With DFT-PBEsol, we obtain for K2NaLiSSe (space group Pmm2) (-1% isotropic strain within the (100) plane) (remark: without LO-TO splitting) a highest zone-center phonon of 303 cm⁻¹.
Calculations on Mg3Co2Ga (space group P4/mmm) with DFT-PBEsol (remark: without LO-TO splitting) yield a highest zone-center phonon of 307 cm⁻¹.
Calculations on RuSe2 (space group C2/m) (+3.6% shear strain between [001] and [010]) with rVV10 (remark: without LO-TO splitting) yield a highest zone-center phonon of 297 cm⁻¹.
Calculations on KGdTe2 (space group R-3m) (uniaxially strained by +1.6% along [0001]) with DFT-PBEsol (remark: without LO-TO splitting) yield a highest zone-center phonon of 146 cm⁻¹.
Calculations on L12 TaRh3 (uniaxially strained by -1.2% along [001]) with PET-OMAD-S (machine-learned potential) (remark: without LO-TO splitting) yield a highest zone-center phonon of 228 cm⁻¹.
Calculations on ZrCl4 (space group I-42m) (under 2 GPa) with DFT (LDA) (remark: without LO-TO splitting) yield a highest zone-center phonon of 427 cm⁻¹.
With SevenNet-l3i5 (machine-learned potential), we obtain for MgBeGe2As4 (space group I-4) (same cell size and shape as MgBeSi2As4) (remark: without LO-TO splitting) a highest zone-center phonon of 505 cm⁻¹.
Calculations on Fe2Mn3Ni (space group C2/m) (same cell size and shape as Fe2Pd3Ni) with DFT-PBEsol (remark: without LO-TO splitting) yield a highest zone-center phonon of 228 cm⁻¹.
Calculations on LiAlSe2 (space group I-42d) (same cell size and shape as LiAlS2) with DFT-PBEsol (remark: without LO-TO splitting) yield a highest zone-center phonon of 466 cm⁻¹.
Calculations on Zr3V3SiAs2 (space group P-62m) with DFT-PBEsol (remark: without LO-TO splitting) yield a highest zone-center phonon of 431 cm⁻¹.
Calculations on BeCd4S5 (space group I-4) (at 1 GPa) with DFT-r2SCAN (remark: without LO-TO splitting) yield a highest zone-center phonon of 494 cm⁻¹.
Calculations on ZnAl2O4 (space group Cmcm) with MACE-MPA-0 (machine-learned potential) (remark: without LO-TO splitting) yield a highest zone-center phonon of 701 cm⁻¹. Measurements on ZnAl2O4 (Fd-3m) find a highest zone-centre phonon of 758 cm⁻¹ (single crystal, Raman).
Calculations on MgLu2IrO6 (space group R-3) with SevenNet-l3i5 (machine-learned potential) (remark: without LO-TO splitting) yield a highest zone-center phonon of 663 cm⁻¹.
Calculations on Sr2TaNbF14 (space group Pm) with DFT-r2SCAN (remark: without LO-TO splitting) yield a highest zone-center phonon of 659 cm⁻¹.
Calculations on Mg4TaO5 (space group I4/m) with DFT-r2SCAN (remark: without LO-TO splitting) yield a highest zone-center phonon of 551 cm⁻¹.
With DFT (LDA), we obtain for Mg3Se2Te (space group Imm2) (remark: without LO-TO splitting) a highest zone-center phonon of 296 cm⁻¹.
With r2SCAN+D3(BJ)-ATM, we obtain for K2PtTe2 (space group Cmc21) (remark: without LO-TO splitting) a highest zone-center phonon of 182 cm⁻¹.
Calculations on TiRhCuGa (space group F-43m) with DFT-PBEsol (remark: without LO-TO splitting) yield a highest zone-center phonon of 242 cm⁻¹.
Calculations on K2CaMgF6 (space group Fm-3m) with PET-MAD-S 1.6 (machine-learned potential) (remark: without LO-TO splitting) yield a highest zone-center phonon of 511 cm⁻¹.
Calculations on LaZnGa2Al4 (space group P4/mmm) with DFT-PBEsol (remark: without LO-TO splitting) yield a highest zone-center phonon of 339 cm⁻¹.
With GFN1-xTB (tight binding), we obtain for In2Al2P3As (space group R3m) (+1.5% isotropic strain within the (0001) plane) (remark: without LO-TO splitting) a highest zone-center phonon of 383 cm⁻¹.
With DFT-r2SCAN, we obtain for Au2InGaTe4 (space group I-42m) (remark: without LO-TO splitting) a highest zone-center phonon of 201 cm⁻¹.
With DFT-r2SCAN, we obtain for Cd2Si2PSbAs2 (space group C2) (+2% uniaxial deformation along [010], cell otherwise fixed) (remark: without LO-TO splitting) a highest zone-center phonon of 436 cm⁻¹.
With SG4, we obtain for Hf3In (space group Pm-3n) (at 6 GPa) (remark: without LO-TO splitting) a highest zone-center phonon of 218 cm⁻¹.
Calculations on BiSeBr (space group P21/m) (+3.38% shear strain between [010] and [100]) with rVV10 (remark: without LO-TO splitting) yield a highest zone-center phonon of 171 cm⁻¹. Experimentally, BiSeBr (Pnma) has a highest zone-centre phonon of 180 cm⁻¹ (film, Raman).
Calculations on Na7BiO6 (space group R3) with MACE-MPA-0 (machine-learned potential) (remark: without LO-TO splitting) yield a highest zone-center phonon of 533 cm⁻¹.
Calculations on YLu3Sb2Se2 (space group Cm) with SevenNet-0 (machine-learned potential) (remark: without LO-TO splitting) yield a highest zone-center phonon of 158 cm⁻¹.
With DFT-PBEsol, we obtain for PdNiGe (space group P4/nmm) (+1.5% uniaxial deformation along [110], cell otherwise fixed) (remark: without LO-TO splitting) a highest zone-center phonon of 294 cm⁻¹.
Calculations on Ni3Si (space group Pm-3m) (+2% uniaxial strain along [110], other dimensions held) with DFT-r2SCAN (remark: without LO-TO splitting) yield a highest zone-center phonon of 327 cm⁻¹.
With DFT-PBEsol, we obtain for TiMnNiAl (space group F-43m) (remark: without LO-TO splitting) a highest zone-center phonon of 345 cm⁻¹.
With DFT-r2SCAN, we obtain for In5GaP5As (space group P3m1) (-2% isotropic strain within the (11-20) plane) (remark: without LO-TO splitting) a highest zone-center phonon of 375 cm⁻¹.
Calculations on MgO (space group P42/mnm) (uniaxially strained by -0.5% along [110]) with DFT-r2SCAN (remark: doubtful: differences from other cells or methods may come from unequal k-meshes, smearings or other settings; without LO-TO splitting) yield a highest zone-center phonon of 635 cm⁻¹. As measured, unstrained MgO (rocksalt, Fm-3m) has a highest zone-centre phonon of 396 cm⁻¹ (single crystal, 300 K, infrared spectroscopic ellipsometry).